Computed values

r²SCAN run on beta-GaN, under 3 GPa finished: lattice constant a = 4.484 Å, density = 6.169 g/cm³, mean distance to the nearest neighbour = 1.942 Å, mean distance from the Ga site to its 4 nearest neighbours = 1.942 Å; vs expt.: GaN (zinc blende, F-43m) at ambient pressure: density 6.02 g/cm³ (300 K, X-ray density); GaN (β, F-43m) at ambient pressure: a = 4.52 Å
LDA run on TiCrAlC in P63mc finished: calculated band gap = 0.00 eV
PBEsol run on HfO5W in Pmc21, no. 26 finished: calculated band gap = 2.24 eV
LDA run on cubic BaO3Zr, +1.6% [111] uniaxial strain, lateral dimensions fixed (remark: doubtful) finished: static dielectric constant = 61.5; vs expt.: unstrained BaO3Zr (Pm-3m): static permittivity 43 (ceramic, at 1 MHz)
PET-OMat-S (machine-learned potential) run on ordered Li2Se0.25S0.75 in Pm-3m, no. 221 finished: formation energy = -1.33 eV/atom
revTPSS run on Sc2Se3 in Pnma, no. 62, (100) plane strained biaxially by -2% (remark: doubtful: the gap is so narrow that the bands may be inverted) finished: mean electron effective mass = 0.57 m_e
PBEsol run on TmAg2In in Fm-3m finished: density of states within about 0.2 eV of the Fermi level = 2.548 states/eV per atom, mean Fermi velocity = 1.373 10⁵ m/s, spin polarisation near the Fermi level = -82.15 %, shear modulus (Hill average) = 20.43 GPa, Young's modulus (Hill average) = 56.28 GPa, elastic constant C11 = 89.28 GPa
GFN1-xTB (tight binding) run on Ga3AlAs4 in P3m1, at 2 GPa finished: volume = 22.7 Å³/atom
LDA (VWN) run on hcp Pt in P63/mmc finished: density of states within about 0.2 eV of the Fermi level = 1.716 states/eV per atom, mean Fermi velocity = 3.574 10⁵ m/s
rev-vdW-DF2 run on B1 NSc finished: volume = 11.3 Å³/atom; vs expt.: volume 10.94 Å³/atom (diffraction)
PET-OMAD-S (machine-learned potential) run on HfZr2CN2 in C2/c finished: volume = 12.0 Å³/atom
PBE+D3(BJ) run on trigonal Se in P3221 (remark: doubtful: it relaxed to a cell whose proportions differ from the given one's by over 8%) finished: volume = 24.2 Å³/atom; vs expt.: volume 27.10 Å³/atom (diffraction)
PBEsol run on Hf2N2Se in P-3m1, no. 164 finished: elastic constant C13 = 96.01 GPa, elastic constant C33 = 279.9 GPa, elastic constant C44 = 101.0 GPa, Poisson's ratio (Hill average) = 0.281, longitudinal speed of sound in a polycrystal = 5.235 km/s, transverse speed of sound in a polycrystal = 2.890 km/s
r²SCAN run on CHfMoN in P3m1, no. 156 finished: lattice constant a = 3.116 Å, lattice constant c = 5.512 Å, density = 10.77 g/cm³, mean distance to the nearest neighbour = 2.194 Å, shortest distance from N to its first shell of neighbours = 2.208 Å, longest distance from N to its first shell of neighbours = 2.352 Å
PBE run on ordered Ga0.5Al1.5O3 in Cm, no. 8, (100) plane strained biaxially by +2% finished: mean electron effective mass = 0.34 m_e
HSE06@PBE run on AlAs2B, atomically thin sheet finished: electron affinity = 3.23 eV
PBEsol run on ordered MoSe1.5Te0.5 in P3m1, no. 156 finished: calculated band gap = 0.54 eV; vs expt.: MoSe1.5Te0.5 (alloy, P63/mmc): optical gap 1.42 eV (1 layer, photoluminescence peak)
MACE-MPA-0 (machine-learned potential) run on CaF4Fe in I4/mcm, no. 140, (001) plane strained biaxially by +1.2% finished: energy relative to the unstrained cell = 1.433 meV/atom, mean in-plane stress, positive in tension = 1.397 GPa
PBE run on TiNiCoAl in P4mm, on the lattice of TiRhCoAl (remark: doubtful) finished: Drude plasma energy (along c) = 3.338 eV
PBE run on MoO4Sn in Cmmm, no. 65, applied [010]–[100] shear of +3.6% finished: mean distance to the nearest neighbour = 2.041 Å, shortest distance from O to its first shell of neighbours = 2.005 Å, longest distance from O to its first shell of neighbours = 2.093 Å
PET-OMAD-S (machine-learned potential) run on CuHf in R-3m, no. 166 finished: bulk modulus = 106 GPa
MACE-MPA-0 (machine-learned potential) run on Sc2GaAl3N6 in Cm, +1% uniaxial strain along [100] finished: energy relative to the unstrained cell = 0.575 meV/atom, uniaxial stress, positive in tension = 1.836 GPa
MACE-MPA-0 (machine-learned potential) run on Fe3Ni4Pt in P4/mmm, no. 123 finished: volume = 12.0 Å³/atom
PBE+U run on F12K2Ni3Sn in R-3m, no. 166 finished: largest spin moment on one atom = 1.840 μB